When tetragonal tungsten(VI) sulfide (WS₃) (#113) is calculated with HSE06, the calculated direct band gap is 1.888 eV.
We ran RPBE on orthorhombic MoNTi (#31) and found that its near-Fermi-level density of states (DOS, window half-width ≈ 0.2 eV) is 0.551 states/eV per atom.
When an isolated sheet of Sc₂Se₂Te (-0.75% in-plane biaxial strain) is calculated with HSE03, the calculated direct band gap is 1.749 eV.
When a sheet of MoS2 (+1.6% biaxial strain in its plane) is calculated with PBEsol, the electron affinity χ is 4.39 eV.
When tetragonal AsGaMo (#107) is calculated with r²SCAN, the near-Fermi-level density of states (DOS, window half-width ≈ 0.2 eV) is 0.165 states/eV per atom and the average electron speed at the Fermi level is 3.689 10⁵ m/s.
We ran PBE+D3(BJ) on tetragonal copper monoxide (CuO) (#131) and found that its bulk modulus B is 153 GPa.
We ran PBE on RuGe (Pm-3m) (-1.2% uniaxial strain along [001]) and found that its V/N is 14.1 Å^3/atom.
When trigonal Mo₂S₃Se (#156) is calculated with LDA (remark: doubtful: it includes the strain energy of another functional's geometry), the formation enthalpy is -1.00 eV atom⁻¹.
When orthorhombic As₃In₄P (#35) is calculated with PBE, the formation enthalpy is -0.24 eV atom⁻¹.
When tetragonal BiGe₂LiO₆ (#123) (under 9 GPa pressure) is calculated with r²SCAN, the calculated direct band gap is 3.494 eV.
When trigonal GeSi₂Sn (#156) is calculated with r²SCAN, the near-Fermi-level density of states (DOS, window half-width ≈ 0.2 eV) is 0.172 states/eV per atom.
We ran SevenNet-0 (machine-learned potential) on trigonal LiNaO₆Sn₄ (#164) and found that its V/N is 15.3 Å^3/atom.
We ran r²SCAN on tetragonal GaSnTe₂ (#123) (remark: doubtful) and found that its minimum optical phonon frequency ω_min at the Γ point (imaginary modes negative) is 39.66 cm-1.
We ran r2SCAN+rVV10 on cubic CePdSn (#216) and found that its formation enthalpy is -0.83 eV atom⁻¹.
When monoclinic InGaO3 (C2/m) (-3% biaxial strain in the (001) plane) is calculated with PBEsol, the a is 12.61 Å, the unit-cell parameter b is 3.136 Å, the c is 6.166 Å, the ρ_calc is 6.474 g/cc, the average nearest-neighbor distance is 1.895 Å and the minimum first-shell coordination distance d_min of O is 1.827 Å.
As measured, unstrained LiOH (P4/nmm) has a density of 1.45 g/cm³ (298 K). As measured, unstrained LiOH (tetragonal, P4/nmm) has a = 3.557, c = 4.349 Å. We ran PBE+D3(BJ) on tetragonal anhydrous lithium hydroxide (LiOH) (#129) ([110] axis strained uniaxially by -2.4%) and found that its a is 3.465 Å, its ρ_calc is 1.610 g/cc, its average nearest-neighbor distance is 1.291 Å, its minimum first-shell coordination distance d_min of O is 0.969 Å, its longest O bond length in the first coordination shell is 0.969 Å and its mean ε_trans is 0.643 %.
When cubic AuNbO₆Sr₂ (#225) is calculated with PBE, the ρ_calc is 6.620 g/cc, the average nearest-neighbor distance is 2.181 Å, the a is 8.257 Å and the mean bond length between the Au site and its 6 nearest neighbours is 2.156 Å.
When rhombohedral Ga₄InPSb₄ (#160) (biaxial ε∥ = +3%, (10-10) plane) is calculated with vdW-DF-cx, the near-Fermi-level density of states (DOS, window half-width ≈ 0.2 eV) is 0.078 states/eV per atom.
We ran GFN1-xTB (tight binding) on 3R-MoSe2 (R3m) (remark: doubtful: it relaxed to a cell whose proportions differ from the given one's by over 8%) and found that its minimum optical phonon frequency ω_min at the Γ point (imaginary modes negative) is 131.3 cm-1.
When monoclinic CuInO₈W₂ (#3) ([001] axis strained uniaxially by -2%) is calculated with PBEsol (remark: doubtful), the electron effective mass is 1.84 m0.
We ran PBEsol on an isolated sheet of Bi₃SbSe₆ (+1% in-plane uniaxial strain perpendicular to the shortest lattice vector) and found that its resulting in-plane strain in the transverse direction is -0.269 %.
In the lab, MgSe (F-43m) shows a band gap of 4.0 eV (zincblende). We ran HSE06@PBE on zinc-blende magnesium selenide and found that its calculated direct band gap is 3.561 eV.
When cubic yttrium dialuminide (YAl₂) (#227) is calculated with r²SCAN, the V/N is 20.2 Å^3/atom.
In the lab, BaSnO3 (Pm-3m) shows a volume of 13.87 Å³/atom (diffraction). When orthorhombic barium metastannate (BaSnO₃) (#74) is calculated with rigid-ion Morse (force field) (remark: doubtful), the V/N is 14.0 Å^3/atom.